Calculated properties

crystal  symmetry  system  measured  theory  remark  result
ZnCuSrAs2  C2  -  -  DFT-PBEsol  -  density of states within about 0.4 eV of the Fermi energy 0.331 states/eV per atom; energy per atom referenced to the I-4m2 atomic arrangement -0.188 meV atom⁻¹
C10H22Cl4Se2Sn  C2/c  at 1 GPa  -  TM  doubtful  orientationally averaged effective hole mass (harmonic average) 5.915 m_0
InSb  Cmcm  -  InSb (F-43m): density = 5.78 g/cm³ (300 K)  DFT-r2SCAN  -  a-axis length 6.077 Å; unit-cell parameter b 6.165 Å; unit-cell parameter c 18.42 Å; crystallographic density D_x 6.829 g/cc; mean nearest-neighbour distance 2.968 Å; shortest Sb nearest-neighbour distance 2.856 Å
TiW2SiC4  P3m1  -  -  DFT (LDA)  -  density of states within about 0.2 eV of the Fermi energy 0.481 states/eV per atom
MnN2O2  P-3m1  -  -  DFT-PBEsol  -  largest atomic spin magnetic moment 2.845 μB
HgMn5S4Se2  P3m1  on the lattice of Cd5HgS4Se2  -  PBEsol+DMFT  -  calculated E_g 1.10 eV
VLuPO  Pmma  +2% biaxial strain in the (100) plane  -  PBEsol+DMFT  -  maximum PM-phase persistent d-shell moment 2.826 μB; highest instantaneous on-site magnetic moment of the d electrons 3.000 μB
NbBiO4  C2/c  +0.75% biaxial strain in the (010) plane  unstrained NbBiO4 (P-1): volume = 13.55 Å³/atom (diffraction)  DFT-PBEsol  -  V/N 13.1 Å3/atom
ordered W0.5Mo0.5Co  P4/mmm  -  -  DFT-r2SCAN  -  C13 185.6 GPa; C33 471.3 GPa; C44 171.5 GPa; Poisson's ratio ν_H in the Hill approximation 0.300; longitudinal sound velocity v_l (polycrystalline) 6.019 km/s; polycrystalline shear wave velocity 3.216 km/s
Tb2O2S  I4/mmm  -  -  SevenNet-l3i5 (machine-learned potential)  -  V/N 17.4 Å3/atom
Tl6Pd  P4/mmm  -  -  DFT-HSE06  -  calculated E_g 0.00 eV
BaPbRu2O6  P3m1  -  -  DFT-PBEsol  -  E_form -1.47 eV/atom